Simulation summary

Calculations on SSeSi in I-4m2, no. 119 with HSE06+D3 yield a calculated energy band gap of 2.08 eV.
With HSE06+D3, we obtain for Cl4GaHg in P-1, no. 2 (under an applied pressure of 4 GPa) a calculated energy band gap of 3.82 eV.
Calculations on Mg4O5Sr in C2/m, no. 12 ((001) plane strained biaxially by +3%) with HSE06 hybrid DFT yield a calculated energy band gap of 5.00 eV.
With GW (G0W0@HSE06), we obtain for ordered InTe0.5Se0.5 in P3m1, no. 156 a calculated energy band gap of 1.14 eV.
With HSE06 hybrid DFT, we obtain for rhombohedral Sb2Se3 in R-3m a calculated energy band gap of 0.31 eV. In the lab, Sb2Se3 (Pnma) shows a band gap of 1.2 eV (300 K).
With r2SCAN meta-GGA, we obtain for Cd3HfRh8 in P3m1, no. 156 a calculated energy band gap of 0.00 eV.
With rev-vdW-DF2, we obtain for ordered HfS0.2SeTe0.8 in P3m1, no. 156 a calculated energy band gap of 0.00 eV.
With r2SCAN meta-GGA, we obtain for Ba2BiO6Ta in C2/m, no. 12 ((010) plane strained biaxially by +1.5%) a calculated energy band gap of 2.80 eV. When Ba2BiO6Ta (R-3) is measured, the band gap is 3.2 eV (film, 40 nm, optical absorption).
With HSEsol, we obtain for Mg2GdAu in I4/mmm a calculated energy band gap of 0.00 eV.
Calculations on Ba3Cu2P4 in C2/m, no. 12 with r2SCAN meta-GGA yield a calculated energy band gap of 0.00 eV.
With vdW-DF-cx, we obtain for CoRu4 in Immm, no. 71 a calculated energy band gap of 0.00 eV.
With DFT (PBEsol), we obtain for In6S7 in P21/m (remark: doubtful: the gap is so narrow that the bands may be crossed or inverted) a calculated energy band gap of 0.05 eV. Experiment gives it a band gap of 0.75 eV (intrinsic dark conductivity).
With M08-HX, we obtain for Cs2TiBr4I2 in Immm a calculated energy band gap of 5.08 eV. In the lab, Cs2TiBr4I2 (alloy, Fm-3m) shows an optical gap of 1.13 eV (indirect optical onset).
Calculations on hcp ruthenium in P63/mmc, no. 194 with SCAN yield a calculated energy band gap of 0.00 eV. Experiment gives Ru (P63/mmc) a band gap of 0 eV (hexagonal, a metal, no gap).
With HSE06+D3(BJ), we obtain for C6H15N3O7 in P21, no. 4 a calculated energy band gap of 5.84 eV.
Calculations on Ba2RhPdSn4 in Amm2 (at 6 GPa) with WC yield a calculated energy band gap of 0.00 eV.